Simulation summary

Compound  Symmetry  System  experimental value  Theory  Remark  Result
Cs2SnI6  Fm-3m, cubic  (210) face  -  r²SCAN+rVV10  -  surface energy σ 0.21 J/m²
Ba9PbBi16O34  P1, triclinic  -  -  DFT-HSE06  -  calculated smallest direct gap 2.66 eV
VNi5Zn2  I4/mmm, tetragonal  -  -  DFT-r2SCAN  -  volume per atom 11.2 Å3/atom
Zr4NbMoC2N2  Pmma, orthorhombic  -  -  DFT-r2SCAN  -  K0 232 GPa
Sc4Ta2B6N3  P-3m1, trigonal  (10-15) face  -  DFT-r2SCAN  -  E_vac − EF 3.62 eV
Li11Ti24N36  Cmm2  interstitial H  -  DFT-r2SCAN  -  single-atom hydrogen binding energy in the host 0.23 eV; ΔV on adding one H atom 1.9 Å^3; M_tot(host cell + one H atom) − M_tot(host cell) 0.00 μB
LiPt2Al  Fm-3m, cubic  -  -  DFT-r2SCAN  -  ΔEf -0.99 eV atom⁻¹
TlAgCd2S4  P2221, orthorhombic  -  -  r²SCAN+rVV10  -  modulus of rigidity 14 GPa; Young modulus 39 GPa
Mn6SiB2  Immm  (101) surface  -  DFT-r2SCAN  -  surface energy σ 2.19 J/m²
CsNi12Ge4Te8  P-6m2, hexagonal  -  -  r²SCAN+rVV10  -  area-averaged γ of the equilibrium crystal shape (ECS) 0.34 J/m²; surface area fraction of the dominant form on the equilibrium crystal shape 57 %; flatness of the crystal's equilibrium form 3.95; elongation of the crystal's equilibrium form 1; sphericity of the Wulff shape 0.71; energy of formation for a particle 5 nanometres in size -0.202 eV atom⁻¹
BiSb  R-3c  -  -  r²SCAN+rVV10  -  volume per atom 35.4 Å3/atom
LaZr35  P6/mmm, hexagonal  -  -  DFT-r2SCAN  -  modulus of rigidity 47 GPa; Young modulus 121 GPa
Os2Al2Si  I4mm, tetragonal  -  -  DFT-r2SCAN  -  modulus of rigidity 160 GPa; Young modulus 393 GPa
LiH2AsO4  C2, monoclinic  -  -  the RPA on parting layers (on PBEsol's orbitals, with r²SCAN+D4's spacing and relaxation)  -  E_exf (RPA) 32.0 meV Å⁻²
Ti2BP  P63/mmc  (10-11) surface  -  DFT-r2SCAN  -  surface energy σ 2.06 J/m²
ordered In0.5Al0.5Br2  Pnna, orthorhombic  (100) face  -  DFT-r2SCAN  -  surface energy σ 0.06 J/m²
CaCu2GeS4  I-42m, tetragonal  -  -  r²SCANh  -  net spin moment 0.00 μ_B/atom
Pd2CuAg  R-3m, rhombohedral  (10-14) face  -  RPBE  -  DFT (RPBE) adsorption energy for O* 1.41 eV; *OH adsorption energy ΔE from RPBE 0.69 eV; ΔE_O* − ΔE_OH* from RPBE 0.71 eV
MgSb2S4  C2/m, monoclinic  -  -  DFT-r2SCAN  -  net spin moment 0.00 μ_B/atom
Ta2Si3As  P21/m, monoclinic  -  -  DFT-r2SCAN  -  modulus of rigidity 133 GPa; Young modulus 319 GPa
YIn2SbO7  Cmcm, orthorhombic  Cl interstitial defect (Cl_i)  -  the study of a defect (r²SCAN, against HSE06's band edges, with one trapped carrier's self-interaction removed)  -  defect formation energy at mid-gap under the most favorable growth conditions 5.20 eV; E_f(Cl_i) at EF = E_VBM + Eg/2 with μ_Cl at its elemental value 4.00 eV
SrCa12Bi4Se2Br10  I4/mmm, tetragonal  (100) face  -  DFT-r2SCAN  -  surface energy σ 0.31 J/m²
YCo2P2  I4/mmm, tetragonal  H interstitial defect (H_i)  -  DFT-r2SCAN  -  M_tot(host cell + one H atom) − M_tot(host cell) 0.02 μB
NiPt3Al4  R3, rhombohedral  -  -  DFT-r2SCAN  -  ΔEf -0.99 eV atom⁻¹
GaTe  R3m, rhombohedral  -  GaTe (P63/mmc): smallest direct gap = 1.45 eV (film, optical transmission); GaTe (monoclinic, C2/m): band gap = 1.7 eV  DFT-HSE06  -  calculated smallest direct gap 1.43 eV; calculated band gap including spin-orbit coupling 0.87 eV
ZrCoAs  Pnma, orthorhombic  -  -  DFT-r2SCAN  -  calculated density 8.27 g/cc; energy relative to competing phases 35 meV/atom; cohesive energy per atom 5.28 eV atom⁻¹; DOS at the Fermi level 0.19 per eV per atom
KU2S2F4  I4/mmm  -  -  DFT-r2SCAN  the magnetic order is undecided  net spin moment 0.56 μ_B/atom
Hf2NiPt5  Amm2, orthorhombic  -  -  DFT-r2SCAN  -  calculated density 18.56 g/cc; energy relative to competing phases 29 meV/atom; cohesive energy per atom 6.76 eV atom⁻¹; DOS at the Fermi level 0.17 per eV per atom
Na2Te2O7  Imma  -  -  DFT-HSE06  -  calculated smallest direct gap 2.71 eV; calculated band gap including spin-orbit coupling 2.70 eV
FeTh8Ru7Te8  F-43m, cubic  -  -  DFT-HSE06  -  calculated band gap including spin-orbit coupling 0.42 eV
UV2O8  Pnma, orthorhombic  -  -  DFT-r2SCAN  -  ΔEf -2.78 eV atom⁻¹
GaZr2TaO8  I-4, tetragonal  -  -  DFT-HSE06  -  calculated band gap 5.03 eV